DFT results

| crystal | symmetry | system | theory | result | expt. |
|---|---|---|---|---|---|
| Sr2IrN2 | #139 | - | r²SCAN | volume 19.1 Å³/atom | - |
| CaO | #194 | temperature: 300, bands: hse06, carriers: holes, doping: 19 | derived from HSE06 and from r²SCAN's bands fitted to HSE06's (with spin-orbit coupling) | computed band gap with spin-orbit coupling 5.17 eV | CaO (Fm-3m): band gap = 6.9 eV (direct, from optical data) |
| CrB-type CaSi | - | - | r²SCAN+rVV10 | formation energy -0.62 eV/atom | formation enthalpy = -99.2 kJ/mol (give or take 0.023, at 298 K, from vapour pressures by Knudsen effusion) |
| ScAl2Se3Br2 | P-3m1 | - | r²SCAN+D4 | magnetic moment 0.00 μB/atom | - |
| Ra3Pb | P63/mmc | - | GGA-PBE | density 7.21 g/cm³; cohesive energy 1.93 eV/atom; states at Fermi level 0.49 per eV per atom | - |
| Hg2(CN2)Cl2 | #14 | - | r²SCAN | density 5.96 g/cm³; energy above competing phases 296 meV/atom; cohesive energy 3.07 eV/atom | - |
| HBO2 | #33 | - | r²SCAN+rVV10 | formation energy -1.99 eV/atom | HBO2 (phase not stated): formation enthalpy = -794.25 kJ/mol, or -2.058 eV/atom (298.15 K) |
| KPt5(CN)11 | P1 | - | r²SCAN | volume 18.4 Å³/atom | - |
| FeSc2Te2 | #122 | - | r²SCAN | formation energy -0.79 eV/atom | - |
| Ba2MgCl6 | I4/mmm | - | r²SCAN+rVV10 | formation energy -2.71 eV/atom | - |
| LaBC | #12 | - | r²SCAN+rVV10 | volume 16.9 Å³/atom | - |
| KNa4Cl5 | #166 | - | r²SCAN+rVV10 | formation energy -2.16 eV/atom | - |
| NaNiCuP2 | #119 | - | r²SCAN | density 4.87 g/cm³; energy above competing phases 25 meV/atom; cohesive energy 3.73 eV/atom; states at Fermi level 0.39 per eV per atom | - |
| YAlSi | Cmcm | - | GGA-PBEsol | rise of pressure for each kelvin at fixed volume and 300 K by PBEsol 3.05 MPa/K | - |
| SrAgBi2O6 | #65 | - | GGA-PBEsol | formation energy -1.29 eV/atom | - |
| LiBH4 | #216 | - | r²SCAN | computed band gap 6.99 eV | - |
| SeO2 | #26 | - | r²SCAN, for one domain at 0 K | size of the longitudinal piezoelectric coefficient d along c 22.0 pC/N | - |
| Ac2MgZrO6 | #11 | - | r²SCAN | electronic permittivity 4.28; lowest optical vibration at Γ 68 cm⁻¹; highest vibration at Γ, with the longitudinal shift 730 cm⁻¹; mean frequency of the polar vibrations 161 cm⁻¹ | - |
| ThTeSeI2 | #12 | - | vdW-DF3-opt2 | volume 37.4 Å³/atom | - |
| LiC2O2 | C2/m | - | HSE | computed least direct gap 4.06 eV | - |
| Li2NiO3 | #12 | - | r²SCAN+U | quadrupole coupling of ⁷Li 0.184 MHz | - |
| Cs2AgClF8 | #71 | - | r²SCAN | electronic permittivity 2.58; lowest optical vibration at Γ 36 cm⁻¹; highest vibration at Γ, with the longitudinal shift 646 cm⁻¹; lowest polar vibration 44 cm⁻¹; static birefringence 1.21 | - |
| Li3PdH4 | #187 | - | GGA-PBEsol | formation energy -0.34 eV/atom | - |
| LiLuRh2 | #225 | wavelength: 633, thickness: 10 | GGA-PBEsol | least plasma energy over polarisations 4.40 eV; reflectance at 633 nm 59 %; plasmonic quality −ε1/ε2 at 633 nm 0.54; lightness L* 79; redness a* -2; yellowness b* 0.00 | - |